Calculated properties

| crystal | space group | case | theory | remark | atomic volume [Å³/atom] | experimental value |
|---|---|---|---|---|---|---|
| LaSbRu2O6 | R3, no. 146 | - | DFT-PBE | - | 12 | - |
| Ni2CoMn | Pmmm, no. 47 | -2.4% uniaxial strain along [100] | PET-OMat-S (machine-learned potential) | - | 11 | - |
| B2 PdMg | - | - | DFT-PBE | - | 16 | volume = 15.78 Å³/atom (diffraction) |
| ordered W0.5Mo0.5N | P-6m2, no. 187 | -1.2% biaxial strain in the (0001) plane | PET-OMat-S (machine-learned potential) | - | 10 | - |
| Sn2NF4I | Pmmm, no. 47 | - | DFT (LDA) | - | 22 | - |
| LiCuClBr | R3m | - | PET-MAD-S 1.6 (machine-learned potential) | - | 22 | - |
| Ru2Cu3LiS6 | C2/m, no. 12 | - | rev-vdW-DF2 | - | 19 | - |
| LaB2C2 | P4/mbm, no. 127 | +0.5% uniaxial strain along [110] | DFT-PBEsol | - | 11 | unstrained LaB2C2 (P4/mbm): volume = 11.55 Å³/atom (diffraction) |
| PdPt4 | C2/m, no. 12 | +1% biaxial strain in the (001) plane | DFT-PBEsol | - | 15 | - |
| GaSc2N3 | Immm, no. 71 | at 5 GPa | DFT-r2SCAN | - | 11 | - |
| fluorite-type SiO2 | Fm-3m | at 8 GPa | DFT-PBE | - | 8 | SiO2 (P3221) at ambient pressure: volume = 12.58 Å³/atom (298 K, diffraction) |
| ordered CsBr0.5I0.5 | P4/mmm, no. 123 | -0.5% biaxial strain in the (001) plane | DFT-PBE | - | 46 | - |
| Ga2InAs3 | Imm2, no. 44 | at 1.5 GPa | PET-OMat-S (machine-learned potential) | - | 25 | - |
| β-WB | Cmcm, no. 63 | - | MACE-MPA-0 (machine-learned potential) | - | 10 | WB (I41/amd): volume = 10.27 Å³/atom (diffraction) |
| NiAs-type SnPt | P6_3/mmc, no. 194 | - | optB88-vdW | - | 22 | volume = 19.81 Å³/atom (diffraction) |
| NiMnBa2O6 | P4/mmm, no. 123 | +0.5% uniaxial strain along [110] | DFT-PBE | - | 12 | - |
| CoZrGe2 | Pmc2_1, no. 26 | - | DFT-PBEsol | - | 16 | - |
| spinel Co2NiS4 | - | +3% uniaxial strain along [001] | DFT-PBEsol | - | 14 | - |
| ScVS2Se2 | P3m1 | - | PBE+D3(BJ) | - | 20 | - |
| Sb2VFeO6 | R3, no. 146 | - | DFT-PBEsol | not the ground state | 12 | - |
| SnHfPb3O7 | I4mm, no. 107 | - | MACE-MPA-0 (machine-learned potential) | - | 15 | - |
| Ti2HfSr3O9 | P-3m1, no. 164 | -1.5% biaxial strain in the (0001) plane | DFT-PBEsol | - | 12 | - |
| hexagonal MoSi2 | - | - | DFT-PBEsol | - | 13 | MoSi2 (I4/mmm): volume = 13.42 Å³/atom (diffraction) |
| ordered Al0.75Sc0.25N | P-43m, no. 215 | - | DFT-PBE | - | 12 | - |
| CdI2-type PdTe2 | - | +0.8% biaxial strain in the (0001) plane | DFT-PBE | - | 26 | unstrained PdTe2 (P-3m1): volume = 23.90 Å³/atom (113 K, diffraction) |
| AlRu2Mo | Fm-3m, no. 225 | - | optB88-vdW | - | 14 | - |
| Cd4SSeTe2 | P3m1, no. 156 | +1% uniaxial strain along [0001] | optB88-vdW | - | 32 | - |
| Lu2Ge2O5 | P-3m1, no. 164 | - | DFT-PBE | - | 15 | - |
| Hg2Sr | P6/mmm, no. 191 | - | PBEsol+D3(BJ) | - | 26 | volume = 27.13 Å³/atom (diffraction) |
| RhW | Pm-3m, no. 221 | - | rev-vdW-DF2 | - | 15 | - |
| YSc6InN8 | C2/m | - | DFT (LDA) | - | 11 | - |
| alpha-SnO | P4/nmm | +1.2% biaxial strain in the (001) plane | PBE+D3(BJ) | - | 18 | unstrained SnO (P4/nmm): volume = 18.13 Å³/atom (296 K, diffraction) |